Computed values

Cd₂Zn₃Se₂Te₃(010) surface (Cm), thickness t = 6.4 Å by PBEsol → surface energy per unit area 0.35 J/m2
dimolybdenum carbide (Mo₂C), (112̄0)-oriented film, slab thickness of about 10 Å by vdW-DF3-opt2 → work function Φ 4.37 eV
MoIr₂ (Pnma), substitutional platinum on the iridium site (Pt_Ir) (site 2 of 2), site fraction 1/16 by r2SCAN → D(E) averaged from about 0.4 eV below to about 0.4 eV above E_F 0.540 states/eV per atom
Hf5VNb2Co4 (I4/mmm) by PBEsol → net magnetic moment μ 0.33 μ_B/atom
La₂NiTiO₆(112̄0) surface (R3̄), thickness t = 8.3 Å by HSE06 (remark: not the ground state) → net magnetic moment μ 0.20 μ_B/atom
zinc orthovanadate (Zn₃V₂O₈) (Cmce), substitutional lead on the vanadium site (Pb_V), site fraction 1/4 by HLE17 → calculated largest energy gap near the Fermi level 1.784 eV, calculated E_LUMO − E_HOMO 0.000 eV [expt.: undoped Zn3V2O8 (Cmce): band gap = 2.96 eV (powder, UV-vis absorption edge with integrating sphere)]
Mn₂TiS₄ (Cm) by PBEsol → softest optical mode frequency at q = 0 (negative if unstable) 168.6 cm^-1
HgFeC₄N₄S₄ (I4̄), neutral antisite carbon on the nitrogen sublattice (C_N), 28-site supercell, all Δμ = 0 relative to the elemental phases by r2SCAN (remark: doubtful: it includes the strain energy of another functional's geometry) → ΔE_f 2.53 eV
InGa3P3Sb (Pm) by r2SCAN (remark: doubtful: the gap is so narrow that the bands may be inverted) → m_e* 0.08 m_0
SrCaI4 (P2/m), sheet, 1 layer by PBEsol+D3 → calculated smallest valence-to-conduction band gap at the same k-point 3.988 eV
Pd₂Au₂AgCu₂ (C2/m), neutral gold monovacancy (V_Au), calculated in a cell of 28 atoms by MS0 → D(E) averaged from about 0.4 eV below to about 0.4 eV above E_F 0.354 states/eV per atom
SrY₂F₈(001) surface (C2), thickness t = 5.1 Å by PBEsol → surface energy per unit area 0.48 J/m2
Cd₃HgS₄(110) surface (Pmn2₁), thickness t = 10.8 Å by PBEsol → surface energy per unit area 0.34 J/m2
1T-TaS2 (P-3m1), O substituting for S, 12.5% O by LDA → D(E) averaged from about 0.4 eV below to about 0.4 eV above E_F 0.441 states/eV per atom
IrCo, (010)-oriented film, t_film ≈ 8 Å, surface ∥ parent {0001}_hex, Ni replacing the outermost Co by HSE06 (remark: doubtful) → work function Φ 4.90 eV
A-type yttrium oxide (P3̄m1), substitutional hydrogen on the oxygen site (H_O) (6-fold site), H doping level: 11.1% by HSE06 → calculated largest energy gap near the Fermi level 4.786 eV, calculated E_LUMO − E_HOMO 0.000 eV [expt.: undoped Y2O3 (Ia-3): band gap = 5.6 eV (approximate)]